Calculated properties

r2SCAN meta-GGA run on MoW4(010) surface (space group Fmmm), 4.5 Å film (remark: doubtful: it includes the strain energy of another functional's geometry) finished: γ_surf = 3.27 J m-2
DFT-LDA run on TiHfSi(001) surface (space group Cmcm), 10.7 Å film finished: theoretical bandgap energy = 0.00 eV
DFT (PBE) run on Zn4TeS3 (space group P-43m), Sb atom occupying a Te lattice site, 1 in 4 finished: length of lattice vector a = 5.629 Å, average nearest-neighbor distance at the 4-coordinate dopant site = 2.549 Å, relative change in volume per atom = -0.029 %
HSE06@PBE run on CdZnNa4S4(001) surface (space group I222), 16.3 Å film finished: theoretical smallest direct gap = 3.119 eV
r2SCAN meta-GGA run on Ti2CuAl (space group Pmmm), (110) surface, 9.2 Å film finished: mean NN distance = 2.653 Å, geometric slab thickness excluding atomic radii = 7.208 Å, minimum nearest-neighbour distance = 2.624 Å
DFT (PBEsol) run on CrCS(100) surface (space group Pmn21), 5.8 Å film (remark: doubtful) finished: work function φ = 5.11 eV
DFT (PBEsol) run on Sn2S3Te (space group R-3m), P atom occupying a S lattice site, 1 in 12 finished: energy of substitution = 1.53 eV
DFT (PBE) run on Al2Co(10-10) surface (space group P-3m1), 4.8 Å film finished: mean NN distance = 2.474 Å, geometric slab thickness excluding atomic radii = 3.595 Å, minimum nearest-neighbour distance = 2.329 Å
r2SCAN meta-GGA run on Ni3Sn2 (space group Pnma), (100) surface, 7.1 Å film finished: mean density of states in a window of roughly ±0.2 eV centred on EF = 0.724 states/eV per atom
DFT-LDA run on Zn3MgO4 (space group Cm) finished: theoretical max. energy gap near EF = 1.192 eV, theoretical ε(lowest unoccupied) − ε(highest occupied) = 1.192 eV; vs observed: Zn3MgO4 (alloy, P63mc): band gap 3.83 eV (film, optical absorption)
PBE+D3(BJ) run on GaInSe2 (space group R3m), free-standing 2D crystal, 2 layers finished: theoretical bandgap energy = 1.02 eV
DFT (PBEsol) run on PVC2, free-standing 2D crystal finished: length of lattice vector a = 3.003 Å, mean NN distance = 1.874 Å, out-of-plane distance between the outermost atoms = 3.451 Å, P–neighbour distance averaged over the 3 closest atoms = 1.903 Å
r2SCAN meta-GGA run on WTaSi4 (space group Cmmm) finished: mean density of states in a window of roughly ±0.2 eV centred on EF = 0.221 states/eV per atom
DFT (PBE) run on AlIn5As2Sb4 (space group P3m1), Si atom occupying a Sb lattice site (site 3 of 4), 1 in 16 finished: length of lattice vector a = 4.510 Å, c-axis lattice parameter = 22.25 Å, average nearest-neighbor distance at the 4-coordinate dopant site = 2.608 Å, relative change in volume per atom = -1.183 %
PET-OMAD-S (machine-learned potential) run on Al5GaSe3S3, sheet finished: maximum zone-centre vibrational frequency of the computational cell = 467.5 cm-1, mixing enthalpy ΔH_mix with respect to Ga2SeS and Al2SeS in the same 2D structure = -4.619 meV atom⁻¹
DFT (PBEsol) run on SnSiO4 (space group Cmmm), neutral Si vacancy, under +1.5% of biaxial strain in the (001) plane ({001} on the underlying tetragonal axes), 24-atom cell (remark: doubtful) finished: total spin moment ms of the cell = 3.97 Bohr magnetons